- In3PAs2 (I-4m2): MACE-MPA-0 (machine-learned potential) atomic volume 28.6 Å^3/atom
- HfSiC2 (P3m1), under uniaxial strain of -1% in the [0001] direction: AM05 atomic volume 12.9 Å^3/atom
- Nb2S5 (P2/m), at 7.5 GPa: PET-OMat-S (machine-learned potential) atomic volume 22.2 Å^3/atom
- ZnCdTe2 (P-4m2), at 1.5 GPa: bond-order (force field) atomic volume 29.7 Å^3/atom
- ordered MgS0.5Se0.5 (P3m1): PET-OMat-S (machine-learned potential) atomic volume 25.0 Å^3/atom
- magnesium germanium nitride (R-3m): DFT (LDA) atomic volume 9.2 Å^3/atom
- GeSb2S4 (I-4m2): DFT (LDA) atomic volume 22.1 Å^3/atom
- ordered Ta0.5Nb0.5N (P-6m2), P-6m2 ordering, 50% unlike pairs: PET-MAD-S 1.6 (machine-learned potential) atomic volume 10.6 Å^3/atom
- AlSc2N3 (Immm): DFT-PBE atomic volume 10.6 Å^3/atom
- NbReS2Te2 (Pm): PBE+D3(BJ) atomic volume 21.0 Å^3/atom
- cubic double perovskite MgSr2TeO6: CHGNet 0.3.0 (machine-learned potential) atomic volume 12.9 Å^3/atom
- B5P3AsSb (R3m): GFN1-xTB (tight binding) atomic volume 13.1 Å^3/atom
- CdPSe3 (R-3): PET-OMAD-S+D3(BJ) (machine-learned potential) atomic volume 22.5 Å^3/atom
- ordered Cd0.5Zn0.5S0.5Se0.5 (R3m): vdW-DF-cx atomic volume 24.2 Å^3/atom
- TaNbO5 (Pm): DFT-PBE atomic volume 14.1 Å^3/atom
- ordered Sr0.5Ca0.5ZrO3 (Imm2), at 10 GPa: DFT (LDA) atomic volume 12.4 Å^3/atom
- Li2SrTaNbO7 (I4mm): DFT-PBEsol atomic volume 11.7 Å^3/atom
- gamma-lithium beryllium silicate, (001) in-plane biaxial strain of -1%: SevenNet-0 (machine-learned potential) atomic volume 9.2 Å^3/atom [measured: unstrained Li2BeSiO4 (Pc): volume 8.88 Å³/atom (diffraction)]
- ZrO2 (Pnma): DFT-PBE atomic volume 21.5 Å^3/atom [measured: ZrO2 (P21/c): volume 11.73 Å³/atom (298 K, diffraction)]
- HgO (P3221): MACE-MPA-0+D3(BJ) (machine-learned potential) atomic volume 16.8 Å^3/atom [measured: HgO (Imm2): volume 16.13 Å³/atom (diffraction)]
- TiNiGe2 (Pmn21), -1.5% biaxial strain in the (001) plane: SevenNet-l3i5 (machine-learned potential) (remark: doubtful: it relaxed to a cell whose proportions differ from the given one's by over 8%) atomic volume 14.6 Å^3/atom
- ordered Ta0.5Nb0.5VSi2 (Pmmm), at 4 GPa: PET-OMat-S (machine-learned potential) atomic volume 14.1 Å^3/atom
- Ba2ZrPbO6 (P4/mmm): DFT-PBE atomic volume 16.0 Å^3/atom
- BaCaRu2O6 (I-42m): DFT-PBE atomic volume 12.6 Å^3/atom
- NbBi2O6 (Pbca), at 20 GPa: DFT-PBEsol atomic volume 11.3 Å^3/atom [measured: NbBi2O6 (Pbca) at ambient pressure: volume 13.63 Å³/atom (295 K, diffraction)]
- ruthenium monosilicide (P-6m2): DFT-PBEsol atomic volume 13.1 Å^3/atom
- SnSi2C3 (I-4m2), (001) in-plane biaxial strain of -1.2%: DFT-PBEsol atomic volume 11.8 Å^3/atom
- h-TiAl2, (001) in-plane biaxial strain of -0.75%: PET-OMat-S (machine-learned potential) atomic volume 15.8 Å^3/atom [measured: unstrained TiAl2 (Cmmm): volume 16.09 Å³/atom (diffraction)]
- Ba3Ti2PbO9 (Amm2), at 16 GPa: CHGNet 0.3.0 (machine-learned potential) atomic volume 13.0 Å^3/atom
- Ge2Sn (P3m1), (0001) in-plane biaxial strain of -0.75%: PET-MAD-S 1.6 (machine-learned potential) atomic volume 26.8 Å^3/atom
- SbB3N4 (Imm2), at 3 GPa: rVV10 atomic volume 12.5 Å^3/atom
- BaCrSb2 (I4/mmm), +0.75% uniaxial strain along [001]: PET-OMat-S (machine-learned potential) atomic volume 31.3 Å^3/atom